{"formula": "ordered W0.5Mo0.5Se2", "case": "2D slab, biaxial strain ε∥ = +1%", "xc": "WC", "computed band gap [eV]": 1.46}
{"formula": "Lu1 Se2 Tl1", "sg": "#166", "case": "constrained to the ScTlSe2 lattice", "xc": "PBE+U", "computed band gap [eV]": 0.69}
{"formula": "As2 Sb2 Se3 Te3", "sg": "#6", "case": "uniaxial strain ∥ [100]: +1.2%", "xc": "HSE06@PBE", "computed band gap [eV]": 0.40}
{"formula": "ordered Cs0.5K0.5F", "sg": "#123", "xc": "PBEsol", "computed band gap [eV]": 5.03}
{"formula": "C1 O1 V2", "sg": "#166", "case": "(0001)-plane biaxial strain: +1%", "xc": "PBE", "computed band gap [eV]": 0.00}
{"formula": "ordered Sn0.5Si0.5C", "sg": "#115", "case": "(100)-plane biaxial strain: -0.5%", "xc": "WC", "computed band gap [eV]": 1.04}
{"formula": "Hg1 Ru2 Si1", "sg": "#123", "case": "uniaxial strain ∥ [110]: -2.4%", "xc": "LAK", "computed band gap [eV]": 0.00}
{"formula": "Ni3 Si1 Sn3", "sg": "#8", "xc": "r2SCAN", "computed band gap [eV]": 0.00}
{"formula": "ordered Ga0.5Al0.5As", "sg": "#156", "case": "(0001)-plane biaxial strain: +4.5%", "xc": "PBEsol", "remark": "doubtful: the gap is so narrow that the bands may be crossed or inverted", "computed band gap [eV]": 0.09}
{"formula": "Ga4TeSe3", "sg": "P3m1", "case": "+1% uniaxial strain along [0001]", "xc": "GW (G₀W₀@PBE)", "computed band gap [eV]": 1.26}
{"formula": "As2 Ba1 Mo2", "sg": "#139", "xc": "r2SCAN", "computed band gap [eV]": 0.00}
{"formula": "C1 Ge1 Si2", "sg": "#25", "case": "shear strain of +4.5% between the [100] and [001] directions", "xc": "PBE", "computed band gap [eV]": 0.00}
{"formula": "ordered AlP0.5As0.5", "sg": "#156", "case": "(0001)-plane biaxial strain: +3.6%", "xc": "GW (G₀W₀@LDA)", "computed band gap [eV]": 1.74}
{"formula": "CdZnSe2", "sg": "P-4m2", "xc": "r2SCAN", "computed band gap [eV]": 1.19, "measured": "CdZnSe2 (alloy, F-43m): band gap = 2.1 eV (experimental value quoted from Adachi's 2009 compilation)"}
{"formula": "Ti8Al4CN3", "sg": "P-3m1", "case": "+1.5% biaxial strain in the (10-10) plane", "xc": "PBE", "computed band gap [eV]": 0.00}
{"formula": "Bi1 Sb1 Se4 Sn1", "sg": "#160", "xc": "B3PW91", "remark": "doubtful: the step to a band edge, which was taken from another method's bands, may not hold here", "computed band gap [eV]": 0.35}
{"formula": "ZrPtS4", "sg": "P2/m", "xc": "HSE06", "computed band gap [eV]": 1.28}
{"formula": "Cd1 Mg2 Se4 Zn1", "sg": "#123", "xc": "r²SCAN+rVV10", "computed band gap [eV]": 0.00}
{"formula": "ordered Ga0.25Al0.75As", "sg": "#10", "case": "(100)-plane biaxial strain: +1%", "xc": "PBE", "computed band gap [eV]": 0.00, "measured": "unstrained Ga0.25Al0.75As (alloy, F-43m): band gap = 2.0 eV (300 K, indirect, Schottky barrier photoresponse)"}
{"formula": "magnesium monosulfide (MgS)", "sg": "#186", "case": "at p = 12 GPa", "xc": "PBEsol", "computed band gap [eV]": 3.80}
{"formula": "ordered Sc0.5Ga0.5N", "sg": "#12", "case": "constrained to the ScInN2 lattice", "xc": "LDA", "computed band gap [eV]": 1.03}
{"formula": "Bi4 Ge1 Te7", "sg": "#164", "case": "(0001)-plane biaxial strain: +3%", "xc": "HSE06@PBE", "remark": "doubtful: the step to a band edge, which was taken from another method's bands, may not hold here", "computed band gap [eV]": 0.47, "measured": "unstrained Bi4 Ge1 Te7 (layered, alternating Bi2Te3 quintuple and GeBi2Te4 septuple layers, PbBi4Te7 type, P-3m1): band gap = 0.17 eV (single crystal, 23 K, ARPES)"}
{"formula": "ordered Al0.5Ga0.5N", "sg": "#156", "xc": "HSE06", "computed band gap [eV]": 4.08}
{"formula": "Hf2 S3 Se3 Ti1", "case": "2D slab, biaxial strain ε∥ = +3%", "xc": "rev-vdW-DF2", "computed band gap [eV]": 0.60}